Simulation summary

r²SCAN+rVV10 predicts that In3Zr3TiSe8 (R-3m) has a largest spin moment within a sphere of 0.91 μB. DFT (r2SCAN) gives Nb2Fe3Ga (#194) a largest spin moment within a sphere of 2.41 μB and a best other order less best altermagnet of -255 meV per magnetic atom. r²SCAN+rVV10 gives MnTi3S8 (#166) a largest spin moment within a sphere of 2.92 μB. r²SCAN+U gives Sr2Co2O5 (#5) a largest spin moment within a sphere of 2.69 μB, a mean spin splitting in the top 1 eV of filled states of 0.070 eV, a mean spin splitting in the bottom 1 eV of empty states of 0.084 eV and a best other order less best altermagnet of 7.1 meV per magnetic atom. In experiments on SrCoO2.5 (Ima2), the ordered moment is 3.12 μB (for Co, give or take 0.13, the larger of two, on the octahedral site, at 10 K, by neutron diffraction, on a powder). r²SCAN+U predicts that TlCuZrF7 (#63) has a largest spin moment within a sphere of 0.83 μB. r²SCAN+U gives AgCu5F12 (P-1) a largest spin moment within a sphere of 0.80 μB. DFT (r2SCAN) predicts that LaY9Sc2 (P4/mmm) has a largest spin moment within a sphere of 0.39 μB. r²SCAN+rVV10 gives FeC6H2O4N2·2H2O (P-1) a largest spin moment within a sphere of 3.64 μB. r²SCAN+U+rVV10 gives K2MgMnCl6 (R-3m) a largest spin moment within a sphere of 4.46 μB. DFT (r2SCAN) predicts that SrRuF6 (C2) has a largest spin moment within a sphere of 1.16 μB. DFT (r2SCAN) gives PtVO4 (#109) a largest spin moment within a sphere of 0.84 μB and a best other order less best altermagnet of -18 meV per magnetic atom. r²SCAN+rVV10 predicts that CrSnSe2 (P21/m) has a largest spin moment within a sphere of 2.75 μB. r²SCAN+U+rVV10 gives Bi-2201 (Sr2Bi2CuO6) (#66) a largest spin moment within a sphere of 0.51 μB, a mean spin splitting in the top 1 eV of filled states of 0.003 eV, a mean spin splitting in the bottom 1 eV of empty states of 0.003 eV and a best other order less best altermagnet of 0.0 meV per magnetic atom. r²SCAN+U gives Li3Mn3Ti2O10 (#2) a largest spin moment within a sphere of 3.36 μB. r²SCAN+rVV10 gives Rb3Bi2NpS6 (#12) a largest spin moment within a sphere of 3.67 μB. r²SCAN+U predicts that NaFeO2 (Pna21) has a largest spin moment within a sphere of 3.70 μB, a mean spin splitting in the top 1 eV of filled states of 0.023 eV, a mean spin splitting in the bottom 1 eV of empty states of 0.008 eV and a best other order less best altermagnet of 64 meV per magnetic atom. As measured, it has an ordered moment of 4.2 μB (β, for Fe, 290 K).